Simulation summary

PBEsol run on post-perovskite calcium tin oxide, (110) surface plane, thickness t = 12.0 Å finished: E_vac − E_VBM = 5.67 eV [experiment: CaSnO3 (Pnma): ionisation energy = 8.207 eV (film, 17 nm, in situ UPS)]
r2SCAN+D4 run on Cd2SeTe in P4/nmm, No. 129, (100) surface plane, thickness t = 8.3 Å finished: E_vac − E_VBM = 5.07 eV
r2SCAN run on Sr2Zr3O8 (strontium zirconium oxide) in C2/m, No. 12, (110) surface plane, thickness t = 11.2 Å finished: E_vac − E_VBM = 5.80 eV
optPBE-vdW run on CaMnF6 (calcium manganese fluoride) in C2/m, No. 12, (100) surface plane, thickness t = 11.7 Å finished: E_vac − E_VBM = 8.22 eV
r2SCAN+SOC run on SrO3 in Aea2, (010) surface, 12.9 Å film finished: E_vac − E_VBM = 4.78 eV
optB88-vdW run on HfSn3S5Se3 in Pm, No. 6, nanosheet, layer number N = 1 finished: E_vac − E_VBM = 6.29 eV
r2SCAN+SOC run on Rb2NaIrBr6 (rubidium sodium iridium bromide) in P-3m1, No. 164, (10-10) surface plane, thickness t = 6.4 Å finished: E_vac − E_VBM = 4.88 eV
r2SCAN-L run on Sn4SSe7 in Cm, No. 8, nanosheet, 2L (remark: doubtful) finished: E_vac − E_VBM = 6.10 eV